DFT results

Crystal; Space group; System; Method; Remark; Result; measured
rhombohedral BaSrZr₂O₆; R3m; -; r2SCAN; -; volume 15 Å³ per atom; -
BiAsO4; I41/a; (001) surface, 8.7 Å film; PBEsol; -; ionization energy 7.3 eV; -
LuNi2B2C; I4/mmm; O substituting for B, 1 in 10; PBEsol; -; substitution energy E_sub 1.2 eV; -
monoclinic CsInSe₃; P2₁/c; (010) surface, 11.8 Å film; HSE06@PBE; -; calculated energy band gap 2.6 eV; -
trigonal W₂Mo; P3̄m1; V_Mo×, 27-atom cell; LDA; -; density of states within about 0.4 eV of the Fermi energy 0.549 states/eV per atom; -
CuScSe2; I-42d; Cd substituting for Sc, 12.5% Cd; LDA; doubtful; "net μ_spin per cell 0.007 Bohr magnetons; largest local magnetic moment (spin contribution) 0.001 Bohr magnetons"; -
orthorhombic Hf₂TiC₃; Immm; (001) surface, 14.3 Å film; PBEsol; -; γ_surf 3.8 J m⁻²; -
ZrCu2Cd; Fm-3m; -; SevenNet-0 (machine-learned potential); -; formation energy per atom -0.1 eV per atom; -
orthorhombic Cd₅Se₄Te; F222; -; LDA; doubtful: the gap is so narrow that the bands may be crossed or inverted; calculated energy band gap 0.1 eV; CdSe0.8Te0.2 (alloy, P63mc): band gap 1.56 eV (film, optical absorption)
trigonal TaSn₄S₁₀; P3̄m1; V_Sn× (site 2 of 2), 45-atom cell, from the pure elements; PBE+rVV10L; doubtful: it includes the strain energy of another functional's geometry; defect formation energy 6.3 eV; -
rhombohedral PdAu; R3̄m; (112̄0) surface, 5.6 Å film; PBE; doubtful; density of states within about 0.2 eV of the Fermi energy 0.960 states/eV per atom; -
Rb2Sn2O3; R-3m; -; PBE; -; "lattice parameter along the a axis 6.238 Å; unit-cell edge length c 15.34 Å; ρ 4.398 g/cm3; mean nearest-neighbour distance 2.380 Å; average distance from Rb to its 6 nearest neighbors 3.123 Å"; a = 6.086, c = 15.101 Å (diffraction)
cubic Hg; Im3̄m; (001) surface, 5.7 Å film; r²SCAN+D3(BJ); -; calculated smallest direct gap 2.124 eV; -
trigonal GeSi₈C₃; P3m1; V_C× (site 2 of 3), 36-atom cell; PBE+D3; -; density of states within about 0.4 eV of the Fermi energy 0.160 states/eV per atom; -
hexagonal TiReSi; P6̄2m; (101̄0) surface, 13.8 Å film; PBE; -; density of states within about 0.2 eV of the Fermi energy 0.597 states/eV per atom; -
trigonal NbWS₃Se; P3m1; Hᵢ×, 24-atom cell; r2SCAN; -; density of states within about 0.4 eV of the Fermi energy 0.264 states/eV per atom; -
ZrOSe; P4/nmm; -; r2SCAN; -; "lattice parameter along the a axis 3.675 Å; unit-cell edge length c 6.676 Å"; -
HgZnSeS; R3m; -; Stillinger-Weber (force field); -; B0 68 GPa; -
Pd3Zn; P63/mmc; neutral Zn vacancy, 24-atom cell; rev-vdW-DF2; doubtful; density of states within about 0.4 eV of the Fermi energy 0.912 states/eV per atom; -
trigonal SrCa₃Mg₈; P3m1; -; PBEsol; -; formation energy per atom -0.1 eV per atom; -
monoclinic Ga₂O₃; -; (100) surface, 18.2 Å film; LDA; -; calculated energy band gap 1.9 eV; bulk Ga2O3 (β, C2/m): optical gap 4.7 eV (single crystal, (100) face, UV transmission)
monoclinic GeSi₃O₈; C2; -; HSE06@PBE; -; "calculated largest gap near EF 6.737 eV; calculated occupied-unoccupied gap 6.737 eV"; -
rhombohedral InAlN₂; R3m; (112̄0) surface, 9.9 Å film; LAK; doubtful: it includes the strain energy of another functional's geometry; γ_surf 1.5 J m⁻²; -
Zr₂CAl MAX phase; P6₃/mmc; (101̄0) surface, 14.2 Å film; PBE; -; density of states within about 0.2 eV of the Fermi energy 0.523 states/eV per atom; -